1. WCu$_4$O$_5$ (I4): DFT-r2SCAN volume per atom 13 Å^3/atom
2. copper orthoborate (P2$_1$/c): r²SCAN+U volume per atom 9 Å^3/atom [expt.: Cu3(BO3)2 (P-1): volume 10.25 Å³/atom (diffraction)]
3. AlCu$_5$O$_4$ (Pnna): DFT-r2SCAN volume per atom 12 Å^3/atom
4. AlTi$_3$N (Cmcm): DFT-r2SCAN volume per atom 14 Å^3/atom
5. germanium telluride (R$\bar{3}$m): vdW-DF-cx volume per atom 27 Å^3/atom [expt.: GeTe (Fm-3m): volume 27.16 Å³/atom (diffraction)]
6. Co$_8$MnLaSi$_4$ (I4/mcm): DFT-r2SCAN volume per atom 13 Å^3/atom
7. GaCu$_5$O$_4$ (P$\bar{3}$m1): DFT-HSE06 volume per atom 13 Å^3/atom
8. Ga$_4$FeCuO$_8$ (P$\bar{1}$): r²SCAN+U volume per atom 10 Å^3/atom
9. CrPa$_2$Si$_2$ (C2/m), spin polarisation off: DFT-r2SCAN volume per atom 19 Å^3/atom
10. CoCuF$_8$ (C2/c): DFT-r2SCAN volume per atom 12 Å^3/atom
11. Ti$_3$GaO$_6$ (Pmma): r²SCAN+U volume per atom 11 Å^3/atom
12. Al$_2$NiTc$_2$Cr$_4$B$_6$ (Cmmm): DFT-PBEsol volume per atom 9 Å^3/atom
13. GaHoBr$_6$ (P2/c), spin polarisation off: r²SCAN+rVV10 volume per atom 32 Å^3/atom
14. SnBa$_2$ (Pnma): DFT-r2SCAN volume per atom 44 Å^3/atom
15. monoclinic MoFeO3 (C2/m): DFT-HSE06 volume per atom 11 Å^3/atom
16. Bi$_3$Ni$_3$Ti$_2$ (C2/m): r²SCAN+rVV10 volume per atom 19 Å^3/atom
17. Cu6InP3 (P3m1): r²SCAN+rVV10 volume per atom 15 Å^3/atom
18. TiNa$_2$O$_3$ (Pca2$_1$): DFT-r2SCAN volume per atom 16 Å^3/atom
19. Er2Al3N5 (P2/m): DFT-r2SCAN volume per atom 12 Å^3/atom
20. NbIn$_2$O$_3$ (P2$_1$): DFT-r2SCAN volume per atom 17 Å^3/atom
21. K2CuCo2(SH)S3 (Aem2): DFT-r2SCAN volume per atom 19 Å^3/atom
22. PtSr$_5$C$_2$S$_2$ (Cm): DFT-r2SCAN volume per atom 28 Å^3/atom
23. Ga$_3$Zn$_2$Ge$_5$ (P$\bar{3}$m1): DFT-r2SCAN volume per atom 20 Å^3/atom
24. SnCuCa$_2$GeAs (P2$_1$/m): DFT-r2SCAN volume per atom 25 Å^3/atom
25. ScHfC$_2$N$_5$ (P$\bar{1}$): HSE06+D3 volume per atom 13 Å^3/atom
26. Bi4Se5 (P-3m1): r²SCAN+rVV10 volume per atom 29 Å^3/atom
27. GaFe$_5$Mn$_2$N$_8$ (Cmm2): DFT-r2SCAN volume per atom 11 Å^3/atom
28. Ca3YTiNb3O12 (Pc): DFT-r2SCAN volume per atom 12 Å^3/atom
29. C$_{12}$N (R$\bar{3}$): r²SCAN+rVV10 volume per atom 9 Å^3/atom
30. Mn$_4$Ti$_5$ (I4/mmm), spin polarisation off: DFT-r2SCAN volume per atom 14 Å^3/atom
31. Ca2FeNbO6 (P21/c): DFT-r2SCAN volume per atom 12 Å^3/atom
32. Mo$_2$ZrO$_7$ (P2$_1$): r²SCAN+rVV10 volume per atom 12 Å^3/atom